DFT results

1. ZrNi2Si2 (zirconium nickel silicide) [I4/mmm], interstitial cobalt: r2SCAN interstitial cobalt binding energy -2.29 eV, relaxation volume of one Co interstitial 14.1 Å^3, M_tot(host cell + one Co atom) − M_tot(host cell) 0.00 μB
2. SrCu2GeS4 [I-42m]: r2SCAN cell volume per atom 20.4 Å^3/atom; vs experiment: SrCu2GeS4 (P32): volume = 20.81 Å³/atom (diffraction)
3. MgZn2N2 (magnesium zinc nitride) [P-3m1]: HSE06 computed electronic band gap 1.45 eV
4. Pb2GeTeSe2 [P3m1]: r²SCAN+rVV10 cell volume per atom 28.5 Å^3/atom
5. La-Ni-Cu compound LaNi3Cu2 [P6/mmm], (20-21)-oriented surface, spin-restricted: r2SCAN E_vac − EF 3.78 eV
6. Ti(SO3)2 [Pa-3], spin-restricted: HSE06 cell volume per atom 13.8 Å^3/atom
7. columbite-type CdV2O6, (110)-oriented surface: r²SCAN+rVV10 specific surface energy 0.90 J m-2
8. AgFe2Cl6 (silver iron chloride) [C2]: r²SCAN+U+rVV10 bulk modulus K 17 GPa